Calculated properties

La3Ga8 (Immm) / DFT-r2SCAN / E_form: -0.73 eV atom⁻¹
HfRhCu2 (F-43m), (331) facet / r²SCAN+rVV10 / specific surface energy: 2.06 J/m^2
Cu3POSe3 (Cm) / DFT-r2SCAN / E_form: -0.41 eV atom⁻¹
TlCo3S3 (P6_3/m), nonmagnetic calculation / DFT-r2SCAN / D_calc: 6.45 g/cm3 / crystal binding energy relative to isolated atoms: 3.81 eV atom⁻¹ / density of states at the Fermi energy: 1.222 per eV per atom
orthorhombic barium metasilicate / DFT-r2SCAN / atomic volume: 16.1 Å³/atom
La3GaC (Pm-3m) / DFT-r2SCAN / modulus of rigidity: 37 GPa / E: 92 GPa
PbHgO2 (R-3m) / DFT-r2SCAN / m*_DOS,e: 1.43 m0 / hole DOS mass: 6.32 m0 / r2SCAN-calculated average mh*: 1.29 m0 / minimum energy separation to the next conduction band for states near the CBM: 1.40 eV / lightest principal electron mass: 0.42 m0 / maximum directional electron effective mass: 0.44 m0
calcium hexafluoroplatinate(IV) (CaPtF6) (R-3) / r²SCAN0 / atomic volume: 14.9 Å³/atom [measured: volume 14.64 Å³/atom (diffraction)]
ordered Sc1.5Al0.5N (P6_3/mmc), neutral N vacancy, N-rich limit / DFT-r2SCAN / E_f: 4.90 eV
Sc2AsS (R-3m), interstitial P atom / DFT-r2SCAN / change in total magnetic moment of the cell on adding one P atom: 0.00 Bohr magnetons
Bi15PdSc16S48 (P1) / DFT-HSE06 / calculated band-gap energy: 1.15 eV
Tm3Mg2Al (P-3m1) / DFT-r2SCAN / atomic volume: 24.6 Å³/atom
TiSn2O6 (P4_2/mnm) / DFT-HSE06 / calculated Eg (direct): 3.58 eV / D_calc: 6.15 g/cm3 / decomposition energy (negative if stable): 39 meV atom⁻¹
Ti3GeO8 (C222) / HSE06 with spin-orbit coupling where it matters, at 300 K / electron density-of-states effective mass (HSE06): 1.59 m0
Y5BTe4 (I4/m) / r²SCAN+rVV10 / magnetic moment: 0.00 μB/atom
Ba2GeN (P21/c) / DFT-r2SCAN / K0: 26 GPa
HfNi6Ge4 (P-6m2) / DFT-r2SCAN / atomic volume: 13.0 Å³/atom
Mo3Se3Br (R-3) / DFT-r2SCAN / D_calc: 6.30 g/cm3 / decomposition energy (negative if stable): 3 meV atom⁻¹ / crystal binding energy relative to isolated atoms: 4.35 eV atom⁻¹ / density of states at the Fermi energy: 0.28 per eV per atom
Ti3PN (Cmcm) / DFT-r2SCAN / K0: 202 GPa
Ca6Pb5 (Immm) / r²SCAN+rVV10 / modulus of rigidity: 18 GPa / E: 45 GPa
Ti4GeN3 (P6_3/mmc) / DFT-r2SCAN / magnetic moment: 0.00 μB/atom
CaSi7N10 (Pc), (010) facet / DFT-r2SCAN / specific surface energy: 2.13 J/m^2
ordered CdTe0.25Se0.75 (P-43m) / an optimally tuned hybrid with spin-orbit coupling / calculated band-gap energy: 1.63 eV
Ag3CuS2 (I4_1/a), (101) facet / DFT-r2SCAN (remark: perhaps lowered by a distortion) / specific surface energy: 0.41 J/m^2